Compound  Space group  System  Method  Remark  Result  measured
SrPt2ZnGe  -  (100) film, about 9 Å thick (on the ordered crystal's own axes), with Ni for the outermost Pt  BEEF-vdW  -  work function 3.68 eV  -
TmVO4  I41/amd  -  GGA-PBEsol  -  largest spin moment on one atom 1.874 μB  -
PdNi3Se6  R3  neutral nickel vacancy defect (site 2 of 3), vs. pure elements, 30 atoms/cell  HSE  doubtful: it includes the strain energy of another functional's geometry  formation energy 1.60 eV  -
MgMnSi  P4/nmm  (100) surface, 3.8 Å film  r²SCAN  -  magnetic moment 1.37 μB per atom  -
Ca3Ir2Ge4  C2/m  substitutional iron on the iridium site, substituted fraction x = 1/8  vdW-DF2  -  density of states within about 0.4 eV of the Fermi level 0.468 states/eV per atom  -
MgPdGa  Pnma  (010) surface, 4.2 Å film  r2SCAN+SOC  -  work function 4.10 eV  -
La14YAl  P4/mmm  neutral lanthanum vacancy defect (site 2 of 5), vs. pure elements, 32 atoms/cell  HSE  doubtful: it includes the strain energy of another functional's geometry  formation energy 1.52 eV  -
Ti2Te3  C2/m  -  r²SCAN  -  lattice constant a 14.46 Å; lattice constant b 3.954 Å; lattice constant c 10.47 Å; density 6.244 g/cm³; mean distance to the nearest neighbour 2.749 Å; β of the conventional cell 121.8 °  -
Ru2PtAl3  Cmmm  (100) face, 8.4 Å thin film  GGA-PBEsol  -  density of states within about 0.2 eV of the Fermi level 0.619 states/eV per atom  -
wolframite-type InVO4  P2/c  -  r²SCAN  -  volume 11.0 Å³ per atom  InVO4 (Cmcm): volume 13.53 Å³/atom (diffraction)
Ge3Si  I-42d  (110) face, film thickness: 15.9 Å, termination: H  HISS  -  calculated band gap 1.71 eV  -
AgCoCl3  Cmc21  -  EV93  not the ground state  magnetic moment 0.60 μB per atom  -
Hf2NbGe  P4/mmm  (110) face, 7.4 Å thin film  GGA-PBEsol  -  density of states within about 0.2 eV of the Fermi level 0.875 states/eV per atom  -
Sr6S5Se  C2/m  -  r2SCAN+rVV10  -  volume 27.7 Å³ per atom  -
TaNi5  Cmmm  -  GGA-PBEsol  -  bulk modulus 237 GPa  -
Ba3Hf2ZrO9  P-3m1  -  N12-SX  -  calculated widest gap near the Fermi level 5.157 eV; calculated gap between filled and empty levels 5.157 eV  -
2H-SrNiO3  -  -  PET-OMAD-S (machine-learned potential)  doubtful: the cell is unstable against strain in DFT  elastic constant C11 174.2 GPa; elastic constant C12 64.18 GPa; elastic constant C13 39.33 GPa; elastic constant C33 252.4 GPa; elastic constant C44 -18.35 GPa  -
ilmenite-type ZnGeO3  R-3  -  SevenNet-0 (machine-learned potential)  -  shear modulus (Hill average) 35.93 GPa; Young's modulus (Hill average) 100.4 GPa; elastic constant C11 313.1 GPa; elastic constant C12 152.5 GPa; elastic constant C13 87.53 GPa; elastic constant C33 224.2 GPa  -
TaSe2  Cm  substitutional iodine on the selenium site (site 1 of 2), substituted fraction x = 1/24  PET-OMat-S (machine-learned potential)  doubtful: it includes the strain energy of another functional's geometry  substitution energy 0.45 eV  -
Mg2IrSi2  P4/mbm  neutral Si vacancy, 40-atom cell, from the pure elements  OFR2  doubtful: it includes the strain energy of another functional's geometry  formation energy 2.59 eV  -
Mn2AuC  R-3m  (11-20) face, 5.8 Å thin film  GGA-PBEsol  -  mean distance to the nearest neighbour 2.082 Å; distance between the film's outermost nuclei 4.214 Å; shortest distance between two atoms 1.882 Å  -
ScI3  R-3  two-dimensional (2D) nanosheet, number of layers: 1  HSE06+D3  -  ionization energy 6.92 eV  -
Sr2AuIn7  P4mm  neutral indium antisite on the strontium site (next to 4 Au and 12 In), 30 atoms per supercell  HSE  -  density of states within about 0.4 eV of the Fermi level 0.274 states/eV per atom  -
Co2ZnSn4  R-3m  (10-11) face, 3.6 Å thin film  HSE  doubtful: it includes the strain energy of another functional's geometry  surface energy 0.93 J/m²  -